[HSE06] Fe4Rh4Ni5 in P-1, neutral Fe vacancy, 26-atom cell, from the pure elements (remark: doubtful: it includes the strain energy of another functional's geometry): formation enthalpy = 2.08 eV
[PBEsol+DMFT] tetragonal CrN (101) surface in I4/m, d_slab = 8.5 Å: largest paramagnetic-state d-shell local moment at long times = 2.247 μB, largest unscreened (instantaneous) d-shell local moment = 2.770 μB
[r2SCAN] ZnInAlTe4 in I-4, Pb substituting for In, 1 in 8 (remark: doubtful: the moment doesn't fit the electron count, so bands are partly filled on this k-mesh): net spin magnetization integrated over the cell = 0.750 μB, maximum local spin moment = 0.090 μB
[PBEsol+SOC] Ni8CuAu in C2/m: calculated band gap = 0.00 eV
[r2SCAN] orthorhombic V₁₂Ga₃Sn in Pmmm: cell parameter a = 4.821 Å, cell length b = 4.828 Å, c-axis lattice parameter = 9.515 Å
[r²SCAN+rVV10] Cr₂AlB₂ MAB phase (100) surface, d_slab = 4.4 Å (remark: doubtful): workfunction = 4.45 eV
[r²SCAN+D3(BJ)-ATM] HfWO4 in I41md, (110) surface, 4.8 Å film: EA = 4.25 eV
[LDA] monoclinic ordered In₀.₅Ga₀.₅S₀.₅Se₀.₅ in C2/m, neutral indium self-interstitial (Inᵢ), 24-atom supercell, referenced to the pure elements (remark: doubtful: it includes the strain energy of another functional's geometry): formation enthalpy = 1.60 eV
[PET-MAD-S 1.6 (machine-learned potential)] tetragonal RbCaF₃ in P4/mbm: average volume per atom = 17.5 A^3/atom; vs experiment: RbCaF3 (Pm-3m): volume 17.56 Å³/atom (diffraction)
[vdW-DF2] In2GaAlP4 in Amm2, neutral In vacancy, 32-atom cell: calculated largest eigenvalue gap in the neighborhood of the Fermi level = 0.363 eV, calculated electronic gap between occupied and empty levels = 0.000 eV; vs experiment: undoped Al0.25Ga0.25In0.5P (alloy, F-43m): band gap 2.25 eV (disordered alloy, at direct-indirect crossover composition)
[HSE03+SOC] NbPt2 in Immm, (100) surface, 4.2 Å film (remark: doubtful: it includes the strain energy of another functional's geometry): specific surface energy = 2.46 J m-2
[r2SCAN] monoclinic NiTeO₄ in P2₁/c, sulfur substitutional on oxygen (S_O) (next to 2 Ni and 1 Te), 1-in-24 replacement: cell parameter a = 5.577 Å, cell length b = 4.725 Å, c-axis lattice parameter = 5.594 Å, average nearest-neighbor distance at the 3-coordinate dopant site = 2.205 Å, relative change in mean atomic volume = 3.113 %
[PBEsol] orthorhombic Y₆PtZn₅ (010) surface in Cmmm, d_slab = 14.9 Å: specific surface energy = 1.20 J m-2
[HISS] orthorhombic Hf₂TiIrO₈ (100) surface in Cmm2, d_slab = 10.0 Å: workfunction = 6.82 eV
[HSEsol+SOC] tetragonal ordered Cs₀.₅Rb₀.₅BrF (100) surface in I4mm, d_slab = 8.3 Å: EA = 2.48 eV
[MACE-MPA-0 (machine-learned potential)] monoclinic BaSr₂Zn₃O₆ in C2: E_form = -2.18 eV/atom